{"formula": "Rb2MnFeC6N6", "sg": "Fm-3m, No. 225", "xc": "DFT-PBEsol", "formation energy per atom [eV atom⁻¹]": -0.16}
{"formula": "As2Te5", "sg": "C2/m, No. 12", "xc": "rev-vdW-DF2", "formation energy per atom [eV atom⁻¹]": 0.05}
{"formula": "BaIn6Al2", "sg": "P4/mmm", "xc": "AM05", "remark": "doubtful: it includes the strain energy of another functional's geometry", "formation energy per atom [eV atom⁻¹]": -0.08}
{"formula": "Lu4SbSe3", "sg": "I4/mmm", "xc": "DFT-PBEsol", "formation energy per atom [eV atom⁻¹]": -1.46}
{"formula": "Ca7Sb3O2", "sg": "I4/mmm", "xc": "DFT-PBEsol", "formation energy per atom [eV atom⁻¹]": -1.69}
{"formula": "Hf5Ga4", "sg": "P6_3/mcm, No. 193", "xc": "DFT-PBEsol", "formation energy per atom [eV atom⁻¹]": -0.49}
{"formula": "C6H7FO3", "sg": "P1, No. 1", "xc": "RPA@r2SCAN", "formation energy per atom [eV atom⁻¹]": -0.37}
{"formula": "ordered Mg0.375Zn0.625S", "sg": "R3m, No. 160", "xc": "MACE-MPA-0 (machine-learned potential)", "formation energy per atom [eV atom⁻¹]": -1.03}
{"formula": "MoRh2Co", "sg": "Cmcm, No. 63", "xc": "AM05", "remark": "doubtful: it includes the strain energy of another functional's geometry", "formation energy per atom [eV atom⁻¹]": -0.21}
{"formula": "Ba3Nb2TiO9", "sg": "P-3m1, No. 164", "xc": "DFT-PBEsol", "formation energy per atom [eV atom⁻¹]": -3.11}
{"formula": "Ba4Hf3SnO12", "sg": "P4/mmm", "xc": "DFT-PBEsol", "formation energy per atom [eV atom⁻¹]": -3.23}
{"formula": "InGa2Al2P5", "sg": "C222, No. 21", "xc": "DFT-r2SCAN", "formation energy per atom [eV atom⁻¹]": -0.57}
{"formula": "Pb4SSe2Te", "sg": "F222, No. 22", "xc": "DFT-r2SCAN", "formation energy per atom [eV atom⁻¹]": -0.60}
{"formula": "Cu2HgSnS2Te2", "sg": "Fmm2, No. 42", "xc": "SCAN+rVV10", "formation energy per atom [eV atom⁻¹]": -0.22}
{"formula": "TiPdAl", "sg": "P6_3/mmc, No. 194", "xc": "DFT-r2SCAN", "formation energy per atom [eV atom⁻¹]": -0.70}
{"formula": "MgH12TeO9", "sg": "R3", "xc": "DFT-HSE06", "formation energy per atom [eV atom⁻¹]": -1.24}
{"formula": "ZnSiO3", "sg": "R3c", "xc": "mBEEF", "formation energy per atom [eV atom⁻¹]": -2.21, "measured": "ZnSiO3 (phase not stated): formation enthalpy = -1263 kJ/mol, or -2.6171 eV/atom (298 K)"}
{"formula": "CaLaNi4As4", "sg": "P4/mmm", "xc": "DFT-PBEsol", "formation energy per atom [eV atom⁻¹]": -0.79}
{"formula": "Sn2TiSe5Te", "sg": "P3m1", "xc": "DFT-HSE06", "remark": "doubtful: it includes the strain energy of another functional's geometry", "formation energy per atom [eV atom⁻¹]": -0.58}
{"formula": "lanthanum diantimonide", "sg": "P4/nmm, No. 129", "xc": "rMS-RPBEl", "remark": "doubtful: it includes the strain energy of another functional's geometry", "formation energy per atom [eV atom⁻¹]": -0.81, "measured": "LaSb2 (Cmce): formation enthalpy = -276 kJ/mol (300 K, direct-reaction isoperibol calorimetry)"}
{"formula": "Co2PtAl4", "sg": "R-3m, No. 166", "case": "ordered R-3m structure with 50% unlike-atom pairs", "xc": "BEEF-vdW", "remark": "doubtful: it includes the strain energy of another functional's geometry", "formation energy per atom [eV atom⁻¹]": -0.65}
{"formula": "SrAuAg", "sg": "C2/m, No. 12", "xc": "DFT (LDA)", "formation energy per atom [eV atom⁻¹]": -0.52}
{"formula": "ordered TaSi0.5Ge1.5", "sg": "C2, No. 5", "xc": "OFR2", "remark": "doubtful: it includes the strain energy of another functional's geometry", "formation energy per atom [eV atom⁻¹]": -0.21}
{"formula": "WSSe", "sg": "P3m1, No. 156", "case": "ordered P3m1 structure with 33% unlike-atom pairs", "xc": "DFT (LDA)", "remark": "doubtful: it includes the strain energy of another functional's geometry", "formation energy per atom [eV atom⁻¹]": -0.81}